First-principles data

Compound, Symmetry, System, Functional, Result, observed
Cu3Fe4NdO12, "Im-3, cubic", -, r²SCAN+U+rVV10, average volume per atom 10.1 A^3/atom, "volume 9.92 Å³/atom (300 K, diffraction)"
Mo2O3, R-3c, -, "r²SCAN+U, with HSE06's ε∞", maximum zone-center phonon frequency with LO-TO splitting 655 1/cm, -
CuLiSr, "C2/m, monoclinic", (401) slab, DFT (r2SCAN), surface energy 0.42 J/m^2, -
monoclinic hafnium tetrafluoride, -, -, DFT (r2SCAN), compression modulus 149 GPa, -